With Stillinger-Weber (force field), we obtain for Cd2ZnSeTe2 (I-4m2) (remark: without LO-TO splitting) a highest-frequency Γ mode without LO–TO splitting of 266 1/cm. With HISS, we obtain for BaRu2Sb2 (I4/mmm) (remark: without LO-TO splitting) a highest-frequency Γ mode without LO–TO splitting of 258 1/cm. With r2SCAN meta-GGA, we obtain for BaYF5 (P4/mmm) (-0.75% biaxial strain in the (001) plane) (remark: without LO-TO splitting) a highest-frequency Γ mode without LO–TO splitting of 437 1/cm. With SevenNet-0 (machine-learned potential), we obtain for ordered AlSb0.6As0.4 (Cm) (+1.5% biaxial strain in the (001) plane) (remark: without LO-TO splitting) a highest-frequency Γ mode without LO–TO splitting of 307 1/cm. With r2SCAN meta-GGA, we obtain for ordered Mg0.5Cd0.5SnPAs (P1) (+1.5% uniaxial strain along [100]) (remark: without LO-TO splitting) a highest-frequency Γ mode without LO–TO splitting of 350 1/cm. With SevenNet-l3i5 (machine-learned potential), we obtain for Ti4C3N (Pm-3m) (remark: without LO-TO splitting) a highest-frequency Γ mode without LO–TO splitting of 598 1/cm. Calculations on ordered BaZr0.5Ti0.5N2 (P4mm) with r2SCAN meta-GGA (remark: without LO-TO splitting) yield a highest-frequency Γ mode without LO–TO splitting of 779 1/cm. With r2SCAN meta-GGA, we obtain for CaScZn4 (Pmmm) (+2% biaxial strain in the (001) plane) (remark: without LO-TO splitting) a highest-frequency Γ mode without LO–TO splitting of 219 1/cm. Calculations on rhombohedral perovskite BiAlO3 (+2.4% biaxial strain in the (11-20) plane) with r2SCAN meta-GGA (remark: without LO-TO splitting) yield a highest-frequency Γ mode without LO–TO splitting of 725 1/cm. With r2SCAN meta-GGA, we obtain for Co2PtNiAl2 (P4mm) (remark: without LO-TO splitting) a highest-frequency Γ mode without LO–TO splitting of 391 1/cm. With r2SCAN meta-GGA, we obtain for VWMoRu (F-43m) (remark: without LO-TO splitting) a highest-frequency Γ mode without LO–TO splitting of 241 1/cm. Calculations on tetragonal CHN (I4mm) (at 6 GPa) with rVV10 (remark: without LO-TO splitting) yield a highest-frequency Γ mode without LO–TO splitting of 3087 1/cm. Calculations on Be3CdSe2Te2 (R3m) with PET-MAD-S 1.6 (machine-learned potential) (remark: without LO-TO splitting) yield a highest-frequency Γ mode without LO–TO splitting of 543 1/cm. With PET-MAD-S 1.6 (machine-learned potential), we obtain for CaCd2ZnS4 (R3m) (remark: without LO-TO splitting) a highest-frequency Γ mode without LO–TO splitting of 344 1/cm. With DFT (PBEsol), we obtain for ordered CuAl0.5Ga0.5Te2 (I-4) (remark: without LO-TO splitting) a highest-frequency Γ mode without LO–TO splitting of 301 1/cm. Calculations on Ta2MoN3 (R32) (+2% uniaxial strain along [0001]) with r2SCAN meta-GGA (remark: without LO-TO splitting) yield a highest-frequency Γ mode without LO–TO splitting of 572 1/cm. Calculations on In2BiSbS2 (Cm) (-1% uniaxial strain along [010]) with rVV10 (remark: without LO-TO splitting) yield a highest-frequency Γ mode without LO–TO splitting of 249 1/cm. Calculations on Mo2TaW2N5 (P3m1) with DFT (PBEsol) (remark: without LO-TO splitting) yield a highest-frequency Γ mode without LO–TO splitting of 560 1/cm. With PET-MAD-S 1.6 (machine-learned potential), we obtain for Ti2Cr (Cmcm) (+1.2% uniaxial strain along [010]) (remark: without LO-TO splitting) a highest-frequency Γ mode without LO–TO splitting of 269 1/cm. Calculations on WMo2Pt (P4/mmm) with PET-OMAD-S (machine-learned potential) (remark: without LO-TO splitting) yield a highest-frequency Γ mode without LO–TO splitting of 221 1/cm. With SevenNet-l3i5 (machine-learned potential), we obtain for Cs5AuO2S (P4/mmm) (remark: without LO-TO splitting) a highest-frequency Γ mode without LO–TO splitting of 539 1/cm. Calculations on Ti2Pt2NiCuAl2 (P-4m2) (at 5 GPa) with DFT (PBEsol) (remark: without LO-TO splitting) yield a highest-frequency Γ mode without LO–TO splitting of 349 1/cm. Calculations on NbRh2Al (Fm-3m) with r2SCAN meta-GGA (remark: without LO-TO splitting) yield a highest-frequency Γ mode without LO–TO splitting of 278 1/cm. With DFT (PBEsol), we obtain for TiRuRhSn (F-43m) (remark: without LO-TO splitting) a highest-frequency Γ mode without LO–TO splitting of 206 1/cm. Calculations on SrMgZn2F8 (Cmmm) (+2.4% biaxial strain in the (001) plane) with r2SCAN+D4 (remark: without LO-TO splitting) yield a highest-frequency Γ mode without LO–TO splitting of 485 1/cm. With DFT (PBEsol), we obtain for CrCo8 (I4/mmm) (remark: doubtful; without LO-TO splitting) a highest-frequency Γ mode without LO–TO splitting of 274 1/cm. With PET-OMat-S (machine-learned potential), we obtain for In4GaPAs4 (R3m) (+4.5% biaxial strain in the (0001) plane) (remark: without LO-TO splitting) a highest-frequency Γ mode without LO–TO splitting of 315 1/cm. With MACE-MPA-0 (machine-learned potential), we obtain for B5Bi2As2Sb (R3m) (+2% biaxial strain in the (0001) plane, other dimensions held) (remark: without LO-TO splitting) a highest-frequency Γ mode without LO–TO splitting of 474 1/cm. Calculations on Nb6CN2 (P312) with DFT (PBEsol) (remark: without LO-TO splitting) yield a highest-frequency Γ mode without LO–TO splitting of 668 1/cm. With MACE-MPA-0 (machine-learned potential), we obtain for rhombohedral aluminum carbide (R-3m) (remark: without LO-TO splitting) a highest-frequency Γ mode without LO–TO splitting of 768 1/cm. In experiments on it, the highest zone-centre phonon is 864.4 cm⁻¹ (powder, Raman). Calculations on Ti4HfRu (P4/mmm) with PET-MAD-S 1.6 (machine-learned potential) (remark: without LO-TO splitting) yield a highest-frequency Γ mode without LO–TO splitting of 295 1/cm. Calculations on alpha-Sr2VO4 (I4/mmm) with r2SCAN meta-GGA (remark: without LO-TO splitting) yield a highest-frequency Γ mode without LO–TO splitting of 568 1/cm. In the lab, it shows a highest zone-centre phonon of 605 cm⁻¹ (polycrystal, 280 K, Lorentz fit to infrared reflectivity).